Simulation summary

| compound | symmetry | system | functional | remark | result | expt. |
|---|---|---|---|---|---|---|
| Na₂PdC₂ | P-3m1 | - | DFT (PBEsol) | - | atomic volume 17.9 Å³/atom | - |
| tin dioxide | - | freestanding sheet | HSE06 hybrid DFT | - | calculated E_g^dir 4.733 eV | - |
| TaMoS₄ | - | freestanding sheet | DFT (PBEsol) | - | work function Φ 5.96 eV | - |
| NaAgCl2 | P-3m1 | - | DFT-LDA | - | directional harmonic mean hole mass ⟨1/m_h*⟩⁻¹ 1.209 m_0; ΔE vs. P3m1 order -2.235 meV/atom | - |
| ordered Na₀.₅Li₀.₅BaBi | P-62m | - | PBE+D3(BJ) | - | atomic volume 34.3 Å³/atom | - |
| CaLu₂ZrCu₄ | R-3m | +1.5% uniaxial strain along [0001] | MACE-MPA-0 (machine-learned potential) | - | total energy per atom referenced to zero strain 0.971 meV/atom; tension-positive uniaxial stress 1.043 GPa | - |
| ordered PbZr₀.₅Ti₀.₅O₃ | Amm2 | +1% uniaxial strain along [100] | SevenNet-l3i5 (machine-learned potential) | - | atomic volume 14.4 Å³/atom | - |
| Be₄TeO₇ | F-43m | at 12 GPa | DFT (PBEsol) | - | lowest optical-branch frequency at the BZ center (negative for an imaginary mode) 130.3 cm⁻¹; mean high-frequency relative permittivity 3.290; long-wavelength refractive index n_∞ averaged over polarisation directions 1.814; birefringence n_∥ − n_⊥ relative to the optic axis 0.000 | - |
| TaNbO₅ | P1 | - | DFT (PBEsol) | doubtful: the cell's symmetry or starting geometry may have kept it from a lower structure | atomic volume 13.8 Å³/atom | - |
| CoAgAl₂ | P4/mmm | - | DFT (PBEsol) | - | atomic volume 13.6 Å³/atom | - |
| ordered In₀.₇₅Al₀.₂₅N | P3m1 | - | DFT (PBE) | - | elastic modulus C33 255.9 GPa; elastic modulus C44 51.91 GPa; Poisson's ratio (Hill) 0.305; empirically estimated Vickers hardness 9.082 GPa; longitudinal acoustic velocity (polycrystalline average) 5.958 km s⁻¹; shear sound speed (polycrystalline) 3.155 km s⁻¹ | - |
| Ru₄SiPd | P-6m2 | - | SevenNet-l3i5 (machine-learned potential) | - | heat of formation 0.07 eV atom⁻¹ | - |
| In₃P₂Sb | I-4m2 | - | WC | - | atomic volume 28.6 Å³/atom | - |
| bismuth(III) sulfide | C2/m | - | r2SCAN+D3(BJ) | doubtful: it includes the strain energy of another functional's geometry | heat of formation -0.46 eV atom⁻¹ | Bi2S3 (Pnma): formation enthalpy = -0.2966 eV/atom (298 K, tabulated standard enthalpy of formation) |
| SnZnO2 | P4mm | - | rVV10 | - | elastic modulus C11 92.12 GPa; elastic modulus C12 85.74 GPa; elastic modulus C13 12.37 GPa; elastic modulus C33 20.37 GPa; elastic modulus C44 -3.75 GPa | - |
| TaV₂MoO₆ | R3 | - | DFT (PBE) | - | net magnetization 0.31 μB per atom | - |